Simulation summary

orthorhombic Nb2ON2F (Fmmm)
functional: r2SCAN
photon-energy span of the optically clear window above the lowest-lying plasmon mode: 0.00 eV
spectral width of the hyperbolic region: 1.21 eV
CIELAB chroma: 8
lightness in CIE L*a*b* colour space: 51
colour coordinate a*: -1
b* (yellowness/blueness): -8

tetragonal NaCoAs (P4/nmm)
functional: r2SCAN
bulk modulus B0: 48 GPa

hexagonal Cu3Sn (P63/mmc)
functional: G₀W₀@r2SCAN
G0W0 quasiparticle lifetime of electrons 2 eV above the Fermi level: 16.0 fs
electron IMFP at 2 eV (G0W0): 15.0 nm
electron IMFP at 5 eV (G0W0): 4.0 nm
hot-hole lifetime at 2 eV (G0W0): 21.4 fs
G0W0 hole inelastic mean free path at 2 eV: 6.0 nm

Zn3Te2S (P21)
functional: r2SCANh, of the electrons alone, at long wavelengths
birefringence Δn: 0.034
n: 2.582

rhombohedral Sr2N (R-3m), (10-17) surface plane
functional: r2SCAN
surface energy per unit area: 0.5 J m-2

tetragonal Mn2HF3 (P42/m)
functional: r2SCAN+U
mass per unit volume: 3.77 g/cm3
decomposition energy ΔEd (compound minus competing phases): 26 meV/atom

trigonal Ti2Nb3W5Si8N22 (P3m1)
functional: r2SCAN
ratio of the second-largest to the largest principal plasma energy: 1
solar absorptance of a flat surface: 60 %
daylight transmittance at a film thickness of 200 nm: 4 %
quasi-static Q_LSPR (−ε1/ε2) at 555 nm: 0.00
reflectance R at λ = 555 nm: 15 %
absolute reflectance anisotropy between polarizations at 555 nm: 1 points

3R-CuInO2
functional: r2SCAN
lattice thermal conductivity along the a axis at 300 K from the Boltzmann transport equation with r2SCAN: 26.56 W/m·K
lattice thermal conductivity along the b axis at 300 K (BTE, r2SCAN): 26.56 W/m·K
r2SCAN BTE lattice thermal conductivity along c at 300 K: 37.50 W/m·K
phonon MFP at 50% of cumulative κL at 300 K from the Boltzmann transport equation with r2SCAN: 150.7 nm
average LTC at 300 K excluding isotope scattering, from r2SCAN Boltzmann transport calculations: 30.96 W/m·K
4-phonon to total scattering rate ratio for heat-carrying modes (phonon BTE, r2SCAN, 300 K): 9.2 %

monoclinic Bi2O2(SO4) (C2/c), (111) surface plane
functional: r2SCAN
surface energy per unit area: 0.5 J m-2

orthorhombic ScZr2N3F2 (Cmcm)
functional: HSE06
theoretical smallest direct band-gap energy Eg,dir: 2.68 eV

tetragonal V2Mo3H (I-4m2), (116) surface plane
functional: r2SCAN
surface energy per unit area: 3.0 J m-2

cubic Pr4OsTl (F-43m)
functional: r2SCAN
remark: 4f moments left out
magnetic moment: 0.0 μ_B/atom

orthorhombic Pd2AgHg (Pmmm)
functional: r2SCAN
mean atomic volume: 17 Å³ per atom

monoclinic Lu2Si2O7 (C2/m)
functional: Boltzmann equation in the hybrid HSE06
relative coherence contribution to the lattice thermal conductivity at 300 K (BTE, HSE06): 2.12 %
lattice thermal conductivity anisotropy ratio κ_max/κ_min at 300 K (BTE, HSE06): 1.51
LTC in the most thermally resistive direction at 300 K from the phonon Boltzmann equation at the HSE06 level: 7.83 W/m·K
average frequency-normalised phonon broadening at 300 K at the HSE06 level: 1.6 %
HSE06-BTE ⟨κl⟩ at 300 K: 9.88 W/m·K
expt.: thermal conductivity 8.7 W/(m K) (polycrystal, 295 K, steady-state thermoreflectance)

Dy2MgCu2 (P4/mbm)
functional: r2SCAN
mean atomic volume: 21 Å³ per atom

orthorhombic BiAlSiS4 (Ccce)
functional: r2SCAN
Js: 0.00 T
energy by which FM order is favored over the best competing order: -9 meV per magnetic atom

orthorhombic ZnInGeN3 (C2221)
functional: r2SCAN+rVV10
formation energy per atom: -0.3 eV atom⁻¹

Ti3Ge (I-4)
functional: r2SCAN
mean atomic volume: 17 Å³ per atom

orthorhombic CaCo2O4 (Pnma)
functional: r2SCAN+rVV10
mass per unit volume: 5.71 g/cm3
decomposition energy ΔEd (compound minus competing phases): 18 meV/atom
cohesive energy per atom: 5.34 eV atom⁻¹

tetragonal MgAg2SiPo4 (I-4)
functional: r2SCAN
formation energy per atom: -0.1 eV atom⁻¹

Fe2NiH (I4mm)
functional: PBEsol
phonon-limited electrical resistivity at 300 K in the lowest-resistivity direction: 5.89 micro-ohm cm
average phonon-limited current spin polarization: 91 %
magnitude of the mean phonon-limited current spin polarization: 91 %
phonon-limited current spin polarization P, maximized over direction: 96 %

orthorhombic Nb6IrSi (Pmna), (110) surface plane
functional: r2SCAN
vacuum work function: 3.8 eV

monoclinic Sr6La2Al4O15 (Cc)
functional: HSE06
formation energy per atom: -3.1 eV atom⁻¹

orthorhombic Zr3SeS5 (Pnma)
functional: r2SCAN+rVV10
mean atomic volume: 23 Å³ per atom

hexagonal V3CoBe3B2 (P-62m)
functional: PBEsol
electron-phonon-coupling-weighted log-average phonon energy: 31.7 meV
clean-limit London penetration depth: 82 nm
intrinsic coherence length ξ0: 57 nm
relative spread of the superconducting gap Δk across the Fermi surface: 76 %
λ × mean-squared phonon energy: 784 meV²

monoclinic GaNb3S6 (Cm)
functional: HSE06
theoretical energy band gap: 0.0 eV

Na4Li3Mo3O12Cl (P-43n)
functional: HSE06
theoretical smallest direct band-gap energy Eg,dir: 6.22 eV

trigonal LaSiO (P-3m1)
functional: Meep, on r2SCAN
photomask dense-line image contrast: 94.5 %
mask's best-focus shift between two pitches: 7.4 nm

Si5C6 (R-3c), temperature: 300
functional: Boltzmann equation in the hybrid HSE06
HSE06-BTE ⟨κl⟩ at 300 K: 156.22 W/m·K
LTC in the most thermally resistive direction at 300 K from the phonon Boltzmann equation at the HSE06 level: 154.10 W/m·K
lattice thermal conductivity anisotropy ratio κ_max/κ_min at 300 K (BTE, HSE06): 1.02
HSE06-BTE average phonon linewidth normalized by frequency at 300 K: 0.17 %
relative coherence contribution to the lattice thermal conductivity at 300 K (BTE, HSE06): 0.59 %

tetragonal Ag2ZnSiTe4 (I-4), (103) surface plane
functional: r2SCAN+rVV10
surface energy per unit area: 0.5 J m-2

orthorhombic Cu2CdSiTe2Se2 (Fmm2)
functional: r2SCAN
theoretical Kane energy at the minimum direct band gap: 1.08 eV

orthorhombic CoRuPS (Pmn21)
functional: Meep, on r2SCAN
extinction ratio of the wire grid at 193 nm: 24.6 dB
wire grid polarizer transmission (193 nm): 30 %